Computed values

1. YH3O3 in P63/m: DFT (LDA) volume 8.0 Å³/atom; vs experiment: volume 8.59 Å³/atom (diffraction)
2. Mg3AsP in Cmme: SevenNet-0 (machine-learned potential) volume 23.1 Å³/atom
3. Ga2InPAs2 in Imm2, no. 44: PET-OMat-S (machine-learned potential) volume 24.6 Å³/atom
4. Mg-In compound MgIn3 in I4/mmm, no. 139: PET-OMat-S (machine-learned potential) volume 25.4 Å³/atom
5. Ga3P2As in Imm2, no. 44: DFT (PBE) volume 21.7 Å³/atom
6. ordered Zn0.25Cd0.75Te in P-43m, no. 215: bond-order (force field) volume 32.3 Å³/atom
7. ordered PbSe0.25S0.25Te0.5 in P4/mmm, no. 123: GFN1-xTB (tight binding) volume 27.7 Å³/atom
8. Mn-Au compound MnAu4 in I4/m, no. 87: DFT (PBEsol) volume 16.4 Å³/atom
9. rhombohedral Sb2Se3: PET-MAD-S 1.6+D3(BJ) (machine-learned potential) volume 27.1 Å³/atom; vs experiment: Sb2Se3 (Pnma): volume 26.92 Å³/atom (diffraction)
10. ordered In0.25Al0.625Ga0.125 in Fmmm, no. 69: PET-OMat-S (machine-learned potential) volume 19.8 Å³/atom
11. MoPt2-type Pt2V: rev-vdW-DF2 volume 14.5 Å³/atom; vs experiment: volume 14.39 Å³/atom (diffraction)
12. Ca4Bi2O (calcium bismuth oxide) in I4/mmm, no. 139: DFT (PBEsol) volume 25.8 Å³/atom
13. Ni-Cu compound NiCu5 in C2/m, no. 12: PET-OMat-S (machine-learned potential) volume 11.6 Å³/atom
14. ferroelectric LiNbO3 in R3c: PET-OMAD-S (machine-learned potential) volume 10.5 Å³/atom; vs experiment: volume 10.61 Å³/atom (293 K, diffraction)
15. ordered Zr0.5Ti0.5O2 in Pmn21, no. 31: SevenNet-l3i5 (machine-learned potential) volume 19.5 Å³/atom
16. Sc-Ta-Nb-Re compound ScTaNb2Re2 in Imm2, no. 44: PET-OMAD-S (machine-learned potential) volume 17.6 Å³/atom